Computed values

TASK gives Rb3InH6 (space group Fm-3m) a calculated direct band gap of 4.232 eV.
SCAN+rVV10 predicts that rhombohedral potassium iodate (space group R3m, no. 160) has a volume per atom of 16.8 Å3/atom. Experiment gives KIO3 (P1) a volume of 17.76 Å³/atom (diffraction).